Computed values

Q: What does r2SCAN+rVV10 give for monoclinic NaLiInBr$_3$ [P2$_1$/m, No. 11]?
A: The atomic volume is 29 Å3/atom.

Task: estimate the DFT-r2SCAN result for monoclinic BaLa$_3$Au$_4$ [Pm, No. 6].
Answer: atomic volume 29 Å3/atom

Q: What does DFT-r2SCAN give for CaRh2In [Fm-3m]?
A: The atomic volume is 18 Å3/atom.

Task: estimate the r2SCAN+rVV10 result for Cs2Ni2PtSe4 [Fmmm].
Answer: atomic volume 27 Å3/atom

Q: What does r2SCAN+rVV10 give for rhombohedral AgGaTe$_2$ [R3m, No. 160]?
A: The atomic volume is 31 Å3/atom.
Experimentally, AgGaTe2 (I-42d) has a volume of 29.51 Å³/atom (diffraction).

Task: estimate the DFT-r2SCAN result for tetragonal La$_2$ScPt$_3$Ge$_4$ [P$\bar{4}$m2, No. 115].
Answer: atomic volume 20 Å3/atom

Q: What does DFT-r2SCAN give for orthorhombic Pr$_2$Ir$_3$Ge$_5$ [Ibam, No. 72]?
A: The atomic volume is 19 Å3/atom.

Task: estimate the DFT-r2SCAN result for tetragonal Nb$_6$MoCo [I4/mmm, No. 139].
Answer: atomic volume 17 Å3/atom

Task: estimate the r2SCAN+rVV10 result for rhombohedral Pb$_6$HgCl$_{12}$ [R$\bar{3}$, No. 148].
Answer: atomic volume 30 Å3/atom

Task: estimate the DFT-r2SCAN result for tetragonal RbAgF$_4$ [I4/mcm, No. 140].
Answer: atomic volume 18 Å3/atom

Task: estimate the r2SCAN+rVV10 result for PbAs2I8 [P-1].
Answer: atomic volume 40 Å3/atom

Task: estimate the DFT-r2SCAN result for Cs2Ca2P6O18·2H2O [P21/c].
Answer: atomic volume 15 Å3/atom

Task: estimate the r2SCAN+rVV10 result for triclinic C$_{10}$H$_5$Cl$_2$NO$_2$ [P$\bar{1}$, No. 2].
Answer: atomic volume 11 Å3/atom
Experimentally, it has a volume of 11.82 Å³/atom (173 K, diffraction).

Task: estimate the DFT-r2SCAN result for Rb4Y3PuO8 [R-3m].
Answer: atomic volume 17 Å3/atom

Task: estimate the r2SCAN+rVV10 result for Ag3SiSe4 [Pmn21].
Answer: atomic volume 24 Å3/atom

Task: estimate the DFT-r2SCAN result for Mn2AuGe2 [Pmma].
Answer: atomic volume 16 Å3/atom

Task: estimate the DFT-r2SCAN result for tetragonal TiTaMnRh [P4mm, No. 99].
Answer: atomic volume 14 Å3/atom

Task: estimate the DFT-r2SCAN result for Mg4Ga5Al2 [P2/m].
Answer: atomic volume 18 Å3/atom

Q: What does DFT-r2SCAN give for trigonal LiAc$_3$B$_2$O$_8$ [P$\bar{3}$m1, No. 164]?
A: The atomic volume is 12 Å3/atom.

Q: What does r2SCAN+rVV10 give for rhombohedral CaIn$_2$SnCl$_6$ [R3, No. 146]?
A: The atomic volume is 29 Å3/atom.

Task: estimate the r2SCAN+U+rVV10 result for Cs2RbMoBr6 [Fm-3m].
Answer: atomic volume 38 Å3/atom

Task: estimate the r2SCAN+rVV10 result for C20H28Cl2CoN8O12 [P-1].
Answer: atomic volume 10 Å3/atom

Task: estimate the r2SCAN+rVV10 result for monoclinic (CH$_3$NH$_3$)$_2$NaRuCl$_6$ [C2/m, No. 12].
Answer: atomic volume 13 Å3/atom

Task: estimate the DFT-r2SCAN result for Mg5InGa2 [Imm2].
Answer: atomic volume 21 Å3/atom

Task: estimate the DFT-r2SCAN result for monoclinic Na$_2$NpPuS$_4$ [P2/m, No. 10].
Answer: atomic volume 24 Å3/atom

Q: What does r2SCAN+rVV10 give for monoclinic Sr$_6$AsN$_2$I$_3$ [C2/m, No. 12]?
A: The atomic volume is 29 Å3/atom.

Q: What does DFT-r2SCAN give for orthorhombic Ru$_6$Ga$_5$Sb [Immm, No. 71]?
A: The atomic volume is 14 Å3/atom.

Q: What does DFT-r2SCAN give for Ti2CoIr2CuGa2 [P-4m2]?
A: The atomic volume is 14 Å3/atom.

Task: estimate the DFT-r2SCAN result for monoclinic Gd$_2$NF$_3$ [C2/m, No. 12].
Answer: atomic volume 14 Å3/atom

Q: What does DFT-r2SCAN give for monoclinic LiPbYS$_3$ [C2/m, No. 12]?
A: The atomic volume is 22 Å3/atom.

Q: What does DFT-r2SCAN give for monoclinic KLiSnF$_4$ [P2$_1$/m, No. 11]?
A: The atomic volume is 17 Å3/atom.

Q: What does r2SCAN+rVV10 give for orthorhombic AgCuGe$_2$Te$_4$ [Fmm2, No. 42]?
A: The atomic volume is 28 Å3/atom.